TiO2 [P4_2/mnm, No. 136], keeping the SnO2 lattice by DFT-LDA (remark: without LO-TO splitting) → top optical phonon 660 cm-1; vs lab value: unstrained TiO2 (rutile, P42/mnm): highest zone-centre phonon 826 cm⁻¹ (B2g, highest Raman-active mode)
SrIn2As2 [P6_3/mmc, No. 194] by r²SCAN (remark: without LO-TO splitting) → top optical phonon 208 cm-1
alpha2-Ti3Ga by GGA-PBEsol (remark: without LO-TO splitting) → top optical phonon 290 cm-1
LiGeNO [Pca2_1, No. 29] by MACE-MPA-0 (machine-learned potential) (remark: without LO-TO splitting) → top optical phonon 756 cm-1
SnHfO4 [P-42_1m, No. 113] by GGA-PBE (remark: without LO-TO splitting) → top optical phonon 748 cm-1
Cs2In2Br3F3 [R3m, No. 160] by PET-MAD-S 1.6 (machine-learned potential) (remark: without LO-TO splitting) → top optical phonon 411 cm-1
Sc5YN6 [P2/m, No. 10] by SevenNet-l3i5+D3(BJ) (machine-learned potential) (remark: without LO-TO splitting) → top optical phonon 659 cm-1
vacancy-ordered double perovskite Cs2SnCl6, under biaxial strain of +2% in the (001) plane, other dimensions fixed by PET-OMAD-S+D3(BJ) (machine-learned potential) (remark: without LO-TO splitting) → top optical phonon 299 cm-1; vs lab value: unstrained Cs2SnCl6 (vacancy-ordered double perovskite, Fm-3m): highest zone-centre phonon 308 cm⁻¹ (powder, Raman spectroscopy)
HgCd3S2Se2 [Pmm2, No. 25] by PBEsol+D3(BJ) (remark: without LO-TO splitting) → top optical phonon 291 cm-1
1T-SnSe2, (0001)-plane biaxial strain: -1.5% by MACE-MPA-0+D3(BJ) (machine-learned potential) (remark: without LO-TO splitting) → top optical phonon 219 cm-1
B2 CoAl, keeping the CoFe lattice by GGA-PBEsol (remark: without LO-TO splitting) → top optical phonon 358 cm-1
CdZnO2 [R3m, No. 160], (10-10)-plane biaxial strain: -1.5% by GGA-PBE (remark: without LO-TO splitting) → top optical phonon 519 cm-1
ZrSiO4 [F-43m, No. 216], (110)-plane biaxial strain: -1.5% by r²SCAN (remark: without LO-TO splitting) → top optical phonon 1082 cm-1; vs lab value: unstrained ZrSiO4 (zircon, tetragonal, I41/amd): highest zone-centre phonon 1008 cm⁻¹ (Raman spectroscopy)
1T-HfSe2 [P-3m1] by DFT-LDA (remark: without LO-TO splitting) → top optical phonon 221 cm-1
ReSTe [R3m] by DFT-LDA (remark: without LO-TO splitting) → top optical phonon 385 cm-1
ZnHgSeTe [Pmm2], -0.5% biaxial strain in the (100) plane by Stillinger-Weber (force field) (remark: without LO-TO splitting) → top optical phonon 302 cm-1
SrMgSe2 [R-3m, No. 166], (0001)-plane biaxial strain: +1.5% by GGA-PBEsol (remark: without LO-TO splitting) → top optical phonon 246 cm-1
SnO [Pmn2_1, No. 31] by rVV10 (remark: without LO-TO splitting) → top optical phonon 464 cm-1
K2ClBr [R-3m], +2.25% biaxial strain in the (0001) plane, other dimensions held by PET-OMat-S (machine-learned potential) (remark: without LO-TO splitting) → top optical phonon 131 cm-1
B3NP2 [Imm2], +3% biaxial strain in the (100) plane, other dimensions held by GGA-PBEsol (remark: without LO-TO splitting) → top optical phonon 879 cm-1
Cs2AuCuO2 [C2/m, No. 12] by GGA-PBEsol (remark: without LO-TO splitting) → top optical phonon 605 cm-1
Hg3S2Se [I-4m2] by DFT-LDA (remark: without LO-TO splitting) → top optical phonon 267 cm-1
Pd3CuSn2 [Immm, No. 71] by PET-OMAD-S (machine-learned potential) (remark: without LO-TO splitting) → top optical phonon 196 cm-1
Pb2LuNbO6 [Fm-3m, No. 225] by MACE-MPA-0 (machine-learned potential) (remark: without LO-TO splitting) → top optical phonon 810 cm-1
AuAlS2 [P6_3/mmc, No. 194] by PBEsol+D3 (remark: without LO-TO splitting) → top optical phonon 524 cm-1
SnSi3Ge4 [P-43m, No. 215], (001)-plane biaxial strain: -2% by GGA-PBEsol (remark: without LO-TO splitting) → top optical phonon 395 cm-1
MgZnH2F2 [Cmmm] by PET-MAD-S 1.6+D3(BJ) (machine-learned potential) (remark: without LO-TO splitting) → top optical phonon 1476 cm-1
Li6TaNbO16 [C2, No. 5] by SevenNet-l3i5 (machine-learned potential) (remark: without LO-TO splitting) → top optical phonon 945 cm-1
ZnO [F-43m, No. 216] by rigid-ion Morse (force field) (remark: without LO-TO splitting) → top optical phonon 472 cm-1; vs lab value: ZnO (P63mc): highest zone-centre phonon 551.7 cm⁻¹ (single crystal, 10 K, inelastic neutron scattering)
rock-salt InN [Fm-3m] by DFT-LDA (remark: without LO-TO splitting) → top optical phonon 278 cm-1; vs lab value: InN (F-43m): highest zone-centre phonon 457 cm⁻¹ (film, Raman scattering)
1T-PtS2, keeping the PtSe2 lattice by PBE+D3(BJ) (remark: without LO-TO splitting) → top optical phonon 303 cm-1; vs lab value: PtS2 (P-3m1): highest zone-centre phonon 343 cm⁻¹ (film, Raman)
B2 RuAl [Pm-3m], +3% biaxial strain in the (001) plane, other dimensions held by GGA-PBE (remark: without LO-TO splitting) → top optical phonon 276 cm-1